DFT results

TaW₂N₃ [P-62m, No. 189] was studied in LDA (remark: doubtful), where its density of states N(E) averaged over approximately EF ± 0.2 eV equals 0.459 states/eV per atom. TaNbC [P3m1, No. 156] was studied in MACE-MPA-0 (machine-learned potential), where its C44 equals 80.10 GPa, its Poisson's ratio νH in the Hill approximation equals 0.322, its polycrystalline longitudinal sound velocity equals 5.922 km/s, its S-wave velocity of the polycrystalline material equals 3.036 km/s and its Debye temperature from elastic constants equals 421.1 K. rock-salt LiCl [Fm-3m] was studied in PBE (remark: without LO-TO splitting), where its ω_max(Γ) equals 171 1/cm. Measurements on LiCl (Fm-3m) find a highest zone-centre phonon of 201 cm⁻¹ (film, far-infrared transmission). Sr₂NI [R-3m, No. 166] was studied in PBEsol, where its unit-cell edge length a equals 3.964 angstrom, its c equals 23.07 angstrom, its mass density equals 5.016 g cm⁻³ and its mean distance to the closest neighbouring atom equals 2.833 angstrom. Measurements on Sr2NI (R-3m) find a = 4.01, c = 23.114 Å (diffraction).